{"formula": "Zr6IrTe2", "sg": "P31m", "case": "W_Zr center (14-fold site), 1 in every 18 substituted", "xc": "hybrid DFT (HSE06)", "density of states N(E) averaged over approximately E_F ± 0.4 eV [states/eV per atom]": 0.467}
{"formula": "Tl2SiSe3", "sg": "P-1", "case": "Se_Tl[0] center (8-fold site), pure-element reservoirs, 36-atom supercell", "xc": "DFT (r2SCAN)", "energy of formation [eV]": 2.1}
{"formula": "TiTa2AlC2", "sg": "P6_3/mmc", "case": "Si_Al center, 1 in every 8 substituted", "xc": "BEEF-vdW", "remark": "doubtful: it includes the strain energy of another functional's geometry", "ΔE_sub [eV]": 0.2}
{"formula": "Mg3Ru2PtSn3 (10-10) surface", "sg": "P-62m", "case": "t_film = 19.4 Å", "xc": "hybrid DFT (HSE06)", "workfunction [eV]": 4.2}
{"formula": "Mg2RuGa3", "sg": "R-3m", "case": "Ga_Ru[0] center, pure-element reservoirs, 24-atom supercell", "xc": "DFT (LDA)", "remark": "doubtful: it includes the strain energy of another functional's geometry", "energy of formation [eV]": 1.8}
{"formula": "Ru3Al2B2", "sg": "Cmmm", "case": "(100) surface, 7.6 Å film", "xc": "DFT (r2SCAN)", "surface energy σ [J/m²]": 2.8}
{"formula": "Ta6NbCo6 (10-11) surface", "sg": "R-3m", "case": "t_film = 4.2 Å", "xc": "HSEsol", "remark": "doubtful", "workfunction [eV]": 4.2}
{"formula": "Ba2CdPoO6", "sg": "Fm-3m", "xc": "r2SCAN0", "computed energy separation between the highest filled and lowest empty states [eV]": 2.235}
{"formula": "CaCoCuGe2", "sg": "I-4m2", "case": "Ge_Cu[0] center, pure-element reservoirs, 25-atom supercell", "xc": "BEEF-vdW", "remark": "doubtful: it includes the strain energy of another functional's geometry", "energy of formation [eV]": 1.0}
{"formula": "MgMnAu2", "case": "film with its surfaces parallel to the (110) planes, approx. thickness 9 Å, Cd instead of the outermost Mg", "xc": "DFT (r2SCAN)", "magnetic moment [μB per atom]": 1.1}
{"formula": "UNi2P2", "sg": "I4/mmm", "xc": "hybrid DFT (HSE06)", "magnetic moment [μB per atom]": 0.5}
{"formula": "Sb2S2Se", "sg": "C2/m", "case": "P_S center (3-fold site), 1 in every 12 substituted", "xc": "rVV10", "ΔE_sub [eV]": 1.4}
{"formula": "MnFe5Al6", "sg": "Cmmm", "case": "Zn_Al center (next to 6 Al, 6 Fe and 2 Mn), 1 in every 18 substituted", "xc": "DFT-PBEsol", "cell length a [Å]": 4.030, "lattice constant b [Å]": 12.13, "cell length c [Å]": 5.740, "average of the 14 shortest interatomic distances from the doping site [Å]": 2.642, "relative change in volume per atom [%]": 0.072}
{"formula": "Ga2AlNAs2", "sg": "Cm", "xc": "DFT-PBEsol", "remark": "without LO-TO splitting", "highest phonon wavenumber at q = 0 (without LO–TO splitting) [cm^-1]": 657}
{"formula": "Ca5Ag4Zn", "case": "film with its surfaces parallel to the (101) planes, slab thickness ca. 7 Å, Miller indices {510} in the underlying cubic lattice, Cu substitution at the outermost Ag positions", "xc": "DFT (r2SCAN)", "workfunction [eV]": 3.2}
{"formula": "LuAlH5F", "sg": "I4mm", "xc": "DFT-PBEsol", "computed bandgap [eV]": 2.5}
{"formula": "Cr2Rh3Zn", "sg": "P4/mmm", "xc": "DFT (r2SCAN)", "computed bandgap [eV]": 0.0}
{"formula": "La4PdSn3", "sg": "Pmm2", "case": "neutral Sn-on-La antisite (next to 2 La, 2 Pd and 5 Sn), 32-atom cell, from the pure elements", "xc": "r2SCAN+SOC", "remark": "doubtful: it includes the strain energy of another functional's geometry", "energy of formation [eV]": 2.2}
{"formula": "CrB-type YGe", "sg": "Cmcm", "xc": "optB88-vdW", "remark": "doubtful: it includes the strain energy of another functional's geometry", "ΔH_f [eV per atom]": -0.9}
{"formula": "YCu6O8", "sg": "Fm-3m", "case": "N_O center, 1 in every 32 substituted", "xc": "DFT (r2SCAN)", "density of states N(E) averaged over approximately E_F ± 0.4 eV [states/eV per atom]": 0.434}
{"formula": "BaCaZn (110) surface", "sg": "P4/nmm", "case": "t_film = 8.1 Å", "xc": "DFT (r2SCAN)", "workfunction [eV]": 2.6}
{"formula": "Zr4GaSnN2", "sg": "P-6m2", "case": "Ga_Zr[0] center (site 1 of 2), pure-element reservoirs, 32-atom supercell", "xc": "DFT (r2SCAN)", "remark": "doubtful", "energy of formation [eV]": 3.7}
{"formula": "RbK2NbO4", "sg": "I-42m", "xc": "DFT-PBEsol", "volume per atom [Å³ per atom]": 22}
{"formula": "Y2CuSe (100) surface", "sg": "Cmcm", "case": "t_film = 15.4 Å", "xc": "DFT (r2SCAN)", "mean NN distance [Å]": 2.797, "extent of the slab's atomic coordinates along the surface normal [Å]": 14.49, "shortest interatomic contact [Å]": 2.639}
{"formula": "TiMoCoAl", "sg": "F-43m", "case": "Fe_Mo center, 1 in every 8 substituted", "xc": "DFT-PBEsol", "ΔE_sub [eV]": -0.9}
{"formula": "GeNO2", "sg": "Pm", "case": "V_O[0] center (site 3 of 4), pure-element reservoirs, 32-atom supercell", "xc": "DFT (LDA)", "remark": "doubtful: it includes the strain energy of another functional's geometry", "energy of formation [eV]": 3.8}
{"formula": "alpha-gallium oxide (0001) surface", "case": "t_film = 9.0 Å", "expt.": "Ga2O3 (β): electron affinity 4 eV (bulk)", "xc": "r2SCAN+D3(BJ)", "EA [eV]": 3.5}
{"formula": "MgLa2Pd3As4", "sg": "P-4m2", "case": "Cd_Mg center, 1 in every 4 substituted", "xc": "DFT (r2SCAN)", "ΔE_sub [eV]": 1.0}
{"formula": "SrCrO4", "sg": "I41/a", "case": "W substituting for Cr, 1 in 4", "expt.": "undoped SrCrO4 (P21/c): band gap 2.44 eV (powder, UV-visible diffuse reflectance)", "xc": "DFT-PBEsol", "computed width of the largest electronic gap close to E_F [eV]": 2.524, "computed energy separation between the highest filled and lowest empty states [eV]": 2.524}
{"formula": "TiWMoCo5", "sg": "Amm2", "xc": "DFT (r2SCAN)", "magnetic moment [μB per atom]": 0.4}
{"formula": "MgRuCoSi", "sg": "F-43m", "case": "Si_Mg[0] center, 32-atom simulation cell", "xc": "r2SCAN+rVV10", "density of states N(E) averaged over approximately E_F ± 0.4 eV [states/eV per atom]": 0.345}
{"formula": "NaAcFeH6", "sg": "P3m1", "case": "neutral H vacancy (site 2 of 2), 27-atom cell", "xc": "DFT (r2SCAN)", "total magnetic moment per cell [μB]": 1}